First-principles data

Formula & Space group & System & measured & Functional & Atomic volume [Å3/atom] \\
\hline
Ga2Se2Te & I4_1md & ε_[001] = +1%, uniaxial & unstrained Ga2Se2Te (I41md): volume 28.26 Å³/atom (diffraction) & r2SCAN+SOC & 29 \\